Calculations on Ruddlesden-Popper strontium orthostannate (space group I4/mmm) with r²SCAN yield a volume of 14.9 Å³ per atom.
Calculations on ZrTaW2C4 (space group P2_1/m) with PET-OMAD-S (machine-learned potential) yield a volume of 11.0 Å³ per atom.
With r²SCAN, we obtain for Y3Ni2Zn (space group P4/mmm) a volume of 20.2 Å³ per atom.
With PBEsol, we obtain for ordered Mg0.4Cd0.6S0.8Te0.2 (space group R3m) a volume of 25.7 Å³ per atom.
Calculations on ZnTaF6 (space group Immm) with r²SCAN yield a volume of 16.0 Å³ per atom.
With PBEsol, we obtain for SrNi2Zn3 (space group Cmcm) a volume of 16.6 Å³ per atom.
With r²SCAN, we obtain for BaRuRhP2 (space group I-4m2) a volume of 19.9 Å³ per atom.
Calculations on FeCo8 (space group I4/mmm) with MEAM (force field) yield a volume of 11.2 Å³ per atom.
Calculations on YHfSb (space group P4/nmm) with TM yield a volume of 24.4 Å³ per atom.
With PET-MAD-S 1.6+D3(BJ) (machine-learned potential), we obtain for W2S2TeSe (space group Imm2) a volume of 20.5 Å³ per atom.
With optB88-vdW, we obtain for ordered InSb2O4Br0.5Cl0.5 (space group I4/mmm) a volume of 16.3 Å³ per atom.
With r²SCAN, we obtain for Sc2Pt11AuIn2 (space group I4/mmm) a volume of 16.2 Å³ per atom.
With r2SCAN+SOC, we obtain for VTc (space group Pm-3m) a volume of 13.6 Å³ per atom. Experimentally, it has a volume of 13.77 Å³/atom (diffraction).
With PET-OMAD-S (machine-learned potential), we obtain for BaHfWN4 (space group P2_1/m) a volume of 16.6 Å³ per atom.
Calculations on V2Pd3 (space group Cmcm) with MEAM (force field) yield a volume of 14.4 Å³ per atom.
Calculations on Fe2Ru4MgGa (space group P4/mmm) with PBEsol yield a volume of 13.1 Å³ per atom.
With PET-MAD-S 1.6+D3(BJ) (machine-learned potential), we obtain for Cu2HgSiTe4 (space group Pmn2_1) a volume of 27.6 Å³ per atom.
With PBEsol, we obtain for mercuric selenide (space group Cm) a volume of 28.9 Å³ per atom. In experiments on HgSe (F-43m), the volume is 28.15 Å³/atom (diffraction).
Calculations on Nb3W3PtAl (space group R3) with r²SCAN yield a volume of 16.4 Å³ per atom.
With HSE06+D3(BJ), we obtain for GeBiTe3 (space group P-31m) a volume of 31.3 Å³ per atom.
Calculations on MgFe3C (space group Pm-3m) with SevenNet-0 (machine-learned potential) yield a volume of 11.1 Å³ per atom.
Calculations on Sc3Al2As3Se3 (space group Pmm2) with r²SCAN yield a volume of 28.0 Å³ per atom.
Calculations on titanium monoantimonide (space group P2_13) with r²SCAN yield a volume of 19.6 Å³ per atom. When TiSb (P63/mmc) is measured, the volume is 22.91 Å³/atom (diffraction).
With rVV10, we obtain for Hf2SSe3 (space group Pmn21) a volume of 25.4 Å³ per atom.
With MACE-MPA-0 (machine-learned potential), we obtain for Sr2NiPt3Si4 (space group P-4m2) a volume of 18.2 Å³ per atom.
With SevenNet-l3i5 (machine-learned potential), we obtain for MoPtNi6 (space group Fmmm) a volume of 11.9 Å³ per atom.
With PBEsol, we obtain for Sc2MoO6 (space group I-42m) a volume of 12.0 Å³ per atom.
With PET-OMat-S (machine-learned potential), we obtain for L12 Pt3Ag (space group Pm-3m) a volume of 16.0 Å³ per atom. In the lab, it shows a volume of 14.83 Å³/atom (diffraction).
Calculations on PdPtAg7 (space group P-6) with r²SCAN yield a volume of 16.9 Å³ per atom.
Calculations on CaNiAl (space group Pbcm) with r²SCAN yield a volume of 19.0 Å³ per atom.
Calculations on In3CuAl3Ge2 (space group P-62m) with HSE06 yield a volume of 19.5 Å³ per atom.
Calculations on Mg2Ru2P (space group P4/mbm) with r2SCAN+SOC yield a volume of 15.6 Å³ per atom.